PBEsol+DMFT gives Pt5Cr in No. 8 a calculated band gap of 0.0 eV. r2SCAN+rVV10 predicts that a neutral calcium vacancy defect (Vac_Ca) in Ga4CoCa in No. 11 (24 atoms per supercell, pure elements as reference) (remark: doubtful: it includes the strain energy of another functional's geometry) has a formation enthalpy of 3.1 eV. r2SCAN+SOC predicts that substitutional strontium on the lanthanum site (Sr_La) in La3CSb in No. 221 (site fraction 1/24) has an energy of substitution of 0.4 eV. r2SCAN+D3(BJ) gives ZrCl in P-3m1 an average volume per atom of 22 A^3/atom. In the lab, ZrCl (R-3m) shows a volume of 22.37 Å³/atom (diffraction).